| crystal | symmetry | functional | remark | heat of formation [eV/atom] | expt. |
|---|---|---|---|---|---|
| Ba3Au4In2 | C2/m | TM | doubtful: it includes the strain energy of another functional's geometry | -0.52 | - |
| ordered Y<sub>4</sub>Te<sub>0.5</sub>Se<sub>0.5</sub>S<sub>4</sub> | P-1 | MACE-MPA-0 (machine-learned potential) | - | -1.96 | - |
| SrPdZnGe<sub>2</sub> (strontium palladium zinc germanide) | I-4m2 | LDA | doubtful: it includes the strain energy of another functional's geometry | -0.60 | - |
| CuInSnTe<sub>3</sub>Se | P1 | PBEsol | - | -0.21 | - |
| K<sub>2</sub>AlF<sub>6</sub> (potassium aluminum fluoride) | P-3m1 | r2SCAN+D3(BJ)-ATM | - | -3.10 | - |
| Ti<sub>4</sub>SiC<sub>2</sub>Sb | P-6m2 | r2SCAN+SOC | doubtful: it includes the strain energy of another functional's geometry | -0.83 | - |
| W4Cr5 | I4/mmm | r2SCAN | - | 0.24 | - |
| CsPtF6 | R-3m | BLYP | doubtful: it includes the strain energy of another functional's geometry | -1.93 | - |
| Ba3Cu2O6 | I4/mmm | MACE-MPA-0 (machine-learned potential) | - | -1.79 | - |
| La2Pd6Ga | C2/m | LDA | doubtful: it includes the strain energy of another functional's geometry | -0.77 | - |
| Ti2F3Br3 | Amm2 | LDA | doubtful: it includes the strain energy of another functional's geometry | -2.41 | - |
| potassium tribromide | P-1 | r2SCAN | doubtful: it includes the strain energy of another functional's geometry | -1.14 | - |
| intermetallic SrAuBi | F-43m | PBEsol | - | -0.71 | - |
| NbNi3 | Pmmn | HSE06 | doubtful: it includes the strain energy of another functional's geometry | -0.23 | formation enthalpy = -130 kJ/mol (give or take 0.049, by calorimetry) |
| ordered Zr<sub>0.5</sub>Ti<sub>0.5</sub>PtSi | R3m | r2SCAN | - | -1.09 | - |
| La<sub>2</sub>Ti<sub>3</sub>MnB<sub>4</sub> (lanthanum titanium manganese boride) | C222 | r2SCAN | doubtful: it includes the strain energy of another functional's geometry | -0.14 | - |